compound, symmetry, system, experimental value, theory, VBM depth below vacuum [eV]
PdSeS, "P2_1/c, monoclinic", "(010) face, film thickness 11.5 Å", -, HSE06, 5.07
wurtzite InN, -, "(10-10) face, film thickness 6.1 Å", -, HSE06, 5.74
Ga5AsSb4, I-4m2, "(100) surface, 4.3 Å film", -, PBE, 4.80
cubic GaP, -, "(110) face, film thickness 11.5 Å", ionisation energy = 5.95 eV ((110) face), HSE06@PBE, 5.75
InGa2P2As, -, "(100) film, about 8 Å thick (on the ordered crystal's own axes), with Sb for the outermost As", -, PBE+D3, 4.98
MgCd2ZnS4, "Cm, monoclinic", "(010) face, film thickness 10.0 Å", -, PBEsol, 6.16
PtSSe, "P2_1/m, monoclinic", "2D slab, thickness 1 layer", -, PBE+D3(BJ), 5.89
SnSSe, "P2/m, monoclinic", "2D slab, 2L", -, optB88-vdW, 6.33